Task: estimate the r²SCAN result for TcN in P63/mmc.
Answer: a 2.797 Å, cell parameter along the c axis 5.655 Å, ρ 9.699 g/cm³ and mean nearest-neighbor separation 2.146 Å

Task: estimate the GGA-PBE result for SnGe2Te3 in P3m1.
Answer: formation enthalpy -0.15 eV per atom

Task: estimate the GGA-PBEsol result for VRuO4 in Cmmm.
Answer: density of electronic states g(E) within roughly 0.2 eV on either side of the Fermi level 0.574 states/eV per atom

Q: What does rev-vdW-DF2 give for sodium antimony hexafluoride (NaSbF6) in Fm-3m?
A: The volume is 19.0 A^3/atom.
In experiments on it, the volume is 17.13 Å³/atom (diffraction).

Task: estimate the GGA-PBEsol result for MnHgSSe in P3m1 (at 2 GPa).
Answer: maximum spin magnetic moment on a single atom 4.222 Bohr magnetons

Task: estimate the r²SCAN result for B2 AgMg in Pm-3m.
Answer: volume 18.0 A^3/atom
Experimentally, it has a volume of 17.64 Å³/atom (diffraction).

Task: estimate the PBEsol+U result for VNb2TaO10 in Pm (+2% [010] uniaxial strain).
Answer: calculated VBM–CBM gap 1.49 eV

Q: What does GFN1-xTB (tight binding) give for ordered Al0.5Ga0.5P in P3m1?
A: The volume is 21.9 A^3/atom.

Task: estimate the GFN1-xTB (tight binding) result for ordered Sn0.1Si0.4Ge0.5 in Imm2.
Answer: lowest ω_opt(Γ) (< 0 if imaginary) 45.17 cm^-1

Task: estimate the PET-OMat-S (machine-learned potential) result for Ga2SrLi2 in I4/mmm ((001)-plane biaxial strain: +1%) (remark: without LO-TO splitting).
Answer: ω_max(Γ) 325 cm^-1

Task: estimate the GGA-PBEsol result for Mo2CdCaO8 in I-4 (ε_biax = +1% in the (100) plane, all other strains zero).
Answer: energy difference ΔE with respect to the unstrained lattice 1.290 meV/atom and average in-plane normal stress (+ tensile, − compressive) 1.947 GPa

Task: estimate the GGA-PBEsol result for ordered Al0.5Ga0.5As in P-3m1.
Answer: calculated VBM–CBM gap 0.00 eV

Task: estimate the HSE06@PBE result for K2NiF4-type ZrSr2O4.
Answer: calculated lowest direct bandgap 5.318 eV

Q: What does GGA-PBEsol give for SrLi4Se2I2 in P4/mmm (+2% [110] uniaxial strain)?
A: The a is 4.724 Å, the cell parameter along the c axis is 11.16 Å, the ρ is 3.514 g/cm³, the mean nearest-neighbor separation is 2.684 Å, the minimum first-shell coordination distance d_min of Se is 2.482 Å and the longest Se–X distance (X = first-shell neighbor) is 2.482 Å.

Q: What does PET-OMAD-S (machine-learned potential) give for In2Pd3Ag3Au2 in Pm (Pm atomic arrangement with 67% mixed pairs)?
A: The formation enthalpy is -0.09 eV per atom.

Task: estimate the GGA-PBE result for Ge2Zn3As2O2 in I4/mmm.
Answer: density of electronic states g(E) within roughly 0.2 eV on either side of the Fermi level 0.070 states/eV per atom

Task: estimate the PW91 result for ordered SrZn2.5Cd2.5 in P-6m2.
Answer: density of electronic states g(E) within roughly 0.4 eV on either side of the Fermi level 0.391 states/eV per atom

Task: estimate the PBE+D3(BJ) result for cubic indium mononitride.
Answer: volume 15.7 A^3/atom
In experiments on InN (P63mc), the volume is 15.39 Å³/atom (diffraction).

Q: What does GFN1-xTB (tight binding) give for AlGa5P6 in Pm ((001)-plane biaxial strain: -1.5%)?
A: The energy difference ΔE with respect to the unstrained lattice is 4.928 meV/atom and the average in-plane normal stress (+ tensile, − compressive) is -2.422 GPa.

Q: What does HSE give for a sheet of CdBi2Te4?
A: The ionization potential (IP) is 5.61 eV.

Task: estimate the PET-OMAD-S (machine-learned potential) result for SnZrPb2O6 in Pmm2 (ε_biax = +1% in the (001) plane, all other strains zero).
Answer: energy difference ΔE with respect to the unstrained lattice 2.699 meV/atom and average in-plane normal stress (+ tensile, − compressive) 2.997 GPa

Q: What does GGA-PBE give for manganous bromide (MnBr2) in C2/m (strained +1.5% in shear between [010] and [001])?
A: The maximum spin magnetic moment on a single atom is 4.287 Bohr magnetons.
In the lab, unstrained MnBr2 (CdI2 type, P-3m1) shows an ordered moment of 5 μB (for Mn).

Q: What does r²SCAN give for CuPt-ordered In0.5Ga0.5Sb in R3m?
A: The lowest ω_opt(Γ) (< 0 if imaginary) is 38.67 cm^-1.

Task: estimate the WC result for Sc2LuN3 in Immm.
Answer: formation enthalpy -2.28 eV per atom